{"compound": "HfMoNb2", "space_group": "Immm", "method": "r2SCAN", "volume [Å³ per atom]": 18}
{"compound": "tetragonal GeS2", "space_group": "I-42d", "method": "PBEsol", "volume [Å³ per atom]": 23, "experimental value": "volume 22.88 Å³/atom (diffraction)"}
{"compound": "La4O4S3", "space_group": "Amm2", "method": "HSE06", "volume [Å³ per atom]": 20}
{"compound": "MoO6Y3", "space_group": "R-3", "method": "HSE06", "volume [Å³ per atom]": 14}
{"compound": "In5IrMg", "space_group": "P4/mmm", "method": "r2SCAN", "volume [Å³ per atom]": 23}
{"compound": "GaPSZn", "space_group": "R3m", "method": "r2SCAN+rVV10", "volume [Å³ per atom]": 20}
{"compound": "O9S2Zn3", "space_group": "P21/m", "method": "r2SCAN", "volume [Å³ per atom]": 12, "experimental value": "volume 12.29 Å³/atom (diffraction)"}
{"compound": "NPbTb2", "space_group": "P63/mmc", "method": "r2SCAN", "volume [Å³ per atom]": 21}
{"compound": "AuCu3-type NpPd3", "method": "r2SCAN", "volume [Å³ per atom]": 18, "experimental value": "volume 17.17 Å³/atom (diffraction)"}
{"compound": "CuInTeS", "space_group": "Cc", "method": "r2SCANh", "volume [Å³ per atom]": 25}
{"compound": "B36CMg3Si9", "space_group": "R3m", "method": "r2SCAN", "volume [Å³ per atom]": 10}
{"compound": "Bi2Cs2Pd", "space_group": "Cmcm", "method": "HSE06", "volume [Å³ per atom]": 42}
{"compound": "Hf3CSb", "space_group": "Pm-3m", "method": "r2SCAN", "volume [Å³ per atom]": 18}
{"compound": "Fe5Co6Si", "space_group": "Immm", "method": "r2SCAN", "volume [Å³ per atom]": 11}
{"compound": "Ca3YMn3O3(BO3)4", "space_group": "Pm", "method": "r2SCAN+U", "volume [Å³ per atom]": 11}
{"compound": "LiO8V3", "space_group": "P21/m", "method": "r2SCAN", "volume [Å³ per atom]": 11, "experimental value": "volume 11.48 Å³/atom (diffraction)"}